Computed values

Q: What does r2SCAN meta-GGA give for RuTaO5 [No. 14]?
A: The theoretical Eg (direct) is 0.60 eV.

Q: What does HSE06 hybrid DFT give for K3Na(TeO3)2 [No. 147]?
A: The theoretical Eg (direct) is 4.68 eV.

Task: estimate the HSE06 hybrid DFT result for TlBa2ReO6 [No. 12].
Answer: theoretical Eg (direct) 2.93 eV

Task: estimate the HSE06 hybrid DFT result for HgCdBe2Te4 [No. 82].
Answer: theoretical Eg (direct) 1.99 eV and theoretical band gap with SOC 1.70 eV

Q: What does HSE06 hybrid DFT give for BiAsSe3 [No. 148]?
A: The theoretical Eg (direct) is 1.20 eV and the theoretical band gap with SOC is 0.55 eV.

Q: What does HSE06 hybrid DFT give for BiScO4 [No. 65]?
A: The theoretical Eg (direct) is 1.80 eV.

Task: estimate the HSE06 hybrid DFT result for Cd3I5 [C2/m].
Answer: theoretical Eg (direct) 2.82 eV

Task: estimate the HSE06 hybrid DFT result for ordered Ga0.5Al0.5N [No. 115].
Answer: theoretical Eg (direct) 3.65 eV, theoretical band gap with SOC 3.65 eV, ρ 4.76 g/cm3 and formation energy with respect to competing phases 22 meV per atom

Task: estimate the r2SCAN meta-GGA result for TiGe2O6 [No. 136].
Answer: theoretical Eg (direct) 1.94 eV

Task: estimate the r2SCANh result for kesterite Cu2ZnGeS4 [No. 82].
Answer: theoretical Eg (direct) 1.82 eV, theoretical band gap with SOC 1.81 eV, ρ 4.41 g/cm3 and formation energy with respect to competing phases -16 meV per atom
When Cu2ZnGeS4 (I-4) is measured, the band gap is 2.25 eV (single crystal, spectroscopic ellipsometry at room temperature) and the band gap is 2.07 eV (300 K, optical transmission). When Cu2ZnGeS4 (tetragonal) is measured, the density is 4.3561 g/cm³ (from lattice parameters, X-ray).

Q: What does HSE06 hybrid DFT give for TlSc3S5 [C2/m]?
A: The theoretical Eg (direct) is 2.57 eV and the theoretical band gap with SOC is 2.37 eV.

Q: What does HSE06 hybrid DFT give for Lu2Si3O3N4 [No. 113]?
A: The theoretical Eg (direct) is 4.63 eV.

Task: estimate the HSE06 hybrid DFT result for ordered Ge1.5Si1.5N4 [No. 174].
Answer: theoretical Eg (direct) 4.86 eV, theoretical band gap with SOC 4.86 eV, ρ 4.35 g/cm3 and formation energy with respect to competing phases 11 meV per atom

Q: What does HSE06 hybrid DFT give for Nd6O7Se2 [No. 10] (remark: 4f levels left out)?
A: The theoretical Eg (direct) is 2.74 eV.

Q: What does HSE06 hybrid DFT give for KLiO [No. 129]?
A: The theoretical Eg (direct) is 5.10 eV.

Task: estimate the HSE06 hybrid DFT result for CdAl2Te4 [Pc].
Answer: theoretical Eg (direct) 2.55 eV

Q: What does HSE06 hybrid DFT give for NiTeO3 [No. 62]?
A: The theoretical Eg (direct) is 3.83 eV, the ρ is 6.68 g/cm3 and the formation energy with respect to competing phases is 58 meV per atom.

Task: estimate the HSE06 hybrid DFT result for Ag3TaSe4 [No. 121].
Answer: theoretical Eg (direct) 2.01 eV and theoretical band gap with SOC 1.57 eV

Task: estimate the HSE06 hybrid DFT result for LaInS2 [No. 194].
Answer: theoretical Eg (direct) 2.40 eV

Task: estimate the HSE06 hybrid DFT result for Ca3Zn3Sb4 [I-43d].
Answer: theoretical Eg (direct) 1.10 eV and theoretical band gap with SOC 0.79 eV

Task: estimate the HSE06 hybrid DFT result for ReSb5O12(SO4)4 [No. 146].
Answer: theoretical Eg (direct) 1.45 eV and theoretical band gap with SOC 1.38 eV

Q: What does HSE06 hybrid DFT give for scheelite-type PuGeO4?
A: The theoretical Eg (direct) is 3.32 eV and the theoretical band gap with SOC is 3.19 eV.

Task: estimate the HSE06 hybrid DFT result for Zn10Sn3O13 [No. 164].
Answer: theoretical Eg (direct) 2.85 eV

Task: estimate the HSE06 hybrid DFT result for Li2CaLuMgGaN4 [P21/m].
Answer: theoretical Eg (direct) 3.14 eV and theoretical band gap with SOC 3.13 eV

Task: estimate the HSE06 hybrid DFT result for Si16S31 [No. 1].
Answer: theoretical Eg (direct) 3.03 eV

Q: What does r2SCAN+U+rVV10 give for Bi2CuO4 [P4/ncc]?
A: The theoretical Eg (direct) is 1.89 eV.

Task: estimate the r2SCAN meta-GGA result for CuTaO3 [R-3c].
Answer: theoretical Eg (direct) 0.94 eV
Experimentally, it has a band gap of 2.23 eV (powder, diffuse reflectance).

Q: What does HSE06 hybrid DFT give for IrSbP [P21/c]?
A: The theoretical Eg (direct) is 1.51 eV and the theoretical band gap with SOC is 1.41 eV.

Q: What does HSE06 hybrid DFT give for Hf2GeSiO8 [P-1]?
A: The theoretical Eg (direct) is 6.48 eV and the theoretical band gap with SOC is 6.32 eV.

Task: estimate the HSE06 hybrid DFT result for Be6HgH12 [R-3].
Answer: theoretical Eg (direct) 4.62 eV

Task: estimate the HSE06 hybrid DFT result for Cs3BiS4 [No. 62].
Answer: theoretical Eg (direct) 2.33 eV and theoretical band gap with SOC 2.33 eV

Task: estimate the r2SCANh result for Cs2SiSb2 [No. 72].
Answer: theoretical Eg (direct) 1.75 eV, theoretical band gap with SOC 1.37 eV, ρ 4.11 g/cm3 and formation energy with respect to competing phases 30 meV per atom